Calculated properties

Cd3Cu8Se8Sn4Te8Zr (Imm2) was studied in r2SCAN+rVV10, where its net magnetic moment μ equals 0.00 μB per atom.

Within r²SCAN, Pd5Rh6 (P-1) (remark: 37% if the elements aren't told apart) is found to have a percentage of total facet area from the dominant form in the equilibrium morphology of 20 %.

Cs4CaBr6 (R-3c) was studied in r2SCAN+rVV10, where its net magnetic moment μ equals 0.00 μB per atom.

Within r2SCAN+rVV10, double perovskite Ba2MgO6Te is found to have an incompressibility of 131 GPa.

Co2GaZr2 (P4/mbm) was studied in r2SCAN, from the Fermi surface, where its mean plasma energy ħω_p equals 2.77 eV.

Within r2SCAN+rVV10, Zn(C4H6N2)(HPO3) (P212121) is found to have a volume per atom of 9.8 Å3/atom. As measured, Zn(C4H6N2)(HPO3) (P212121) has a volume of 10.21 Å³/atom (100 K, diffraction).

Within r²SCAN, the (110) surface of Ti4Mo2Si5 (Ibam) is found to have a workfunction of 4.85 eV.

MgCdSn2As4 (I-4) was studied in r2SCAN+rVV10, where its net magnetic moment μ equals 0.00 μB per atom.

AgCa2Ga7 (P-4m2) was studied in r²SCAN, where its net magnetic moment μ equals 0.00 μB per atom.

The (211) surface of V6AuAl (Pm-3) was studied in r²SCAN, where its workfunction equals 4.01 eV.

Within G₀W₀@r2SCAN, Rb2NaZn2H5C4O14 (P21/c) is found to have a computed E_g,dir − E_g (G0W0, no excitonic effects) of 0.00 eV.

B33 nitinol was studied in r²SCAN, where its net magnetic moment μ equals 0.00 μB per atom.

A (012) slab of B4Co3Fe (Pm) was studied in r²SCAN (remark: on the FeCoB2 side of (012), O next to Fe, H to B and Co), where its final-state energy for H2O dissociation onto adjacent sites (r2SCAN) equals -0.05 eV.

Gd12Ta3SbO28 (C2/m) was studied in r²SCAN, where its volume per atom equals 13.6 Å3/atom.

The (10-10) surface of Hf2GaC (P63/mmc) was studied in r²SCAN, where its surface energy equals 1.96 J/m².

Within r²SCAN, B3Co10Ge (Fm-3m) is found to have a volume per atom of 9.8 Å3/atom.

OScY3 (Pm-3m) was studied in r2SCAN+rVV10, where its density ρ equals 4.69 g/cm³, its formation energy with respect to competing phases equals 87 meV/atom, its atomization energy per atom equals 5.24 eV/atom and its N(E_F) equals 0.87 per eV per atom.

Within the study of a defect in HSE06 (with r2SCAN's lattice and size correction), the Ti_Hf defect in m-hafnium oxide is found to have a depth of the defect donor level from the conduction band edge (HSE06 hybrid functional) of 5.08 eV, an acceptor transition level of the defect above the valence band maximum (HSE06) of 3.60 eV and a deepest defect transition level measured from the nearer of the VBM and CBM (HSE06) of 2.12 eV.

ordered Hf0.5Ti0.5N (R-3m) was studied in PBEsol, where its formation energy from the elements equals -1.87 eV/atom.

Within r²SCAN, a (10-10) slab of C2GeHf3 (P63/mmc) is found to have a workfunction of 3.81 eV.

NiVTe2 (P-3m1) was studied in r²SCAN, where its volume per atom equals 21.2 Å3/atom.

AgF3Mg (R-3c) was studied in r2SCAN+rVV10, where its formation energy from the elements equals -2.82 eV/atom.

Al12EuO19 (P63mc) was studied in r²SCAN, where its density ρ equals 4.38 g/cm³, its formation energy with respect to competing phases equals -6 meV/atom and its atomization energy per atom equals 6.41 eV/atom.

Within the RPA on parting layers (on PBEsol's orbitals, with r2SCAN+D4's spacing and relaxation), AsO4P (Pnma) is found to have a RPA exfoliation energy of 48.7 meV/Å^2.